Heusler Ni2TiIn | PBEsol | E_f: -0.38 eV/atom; vs measured: formation enthalpy -114 kJ/mol (by high-temperature direct reaction calorimetry)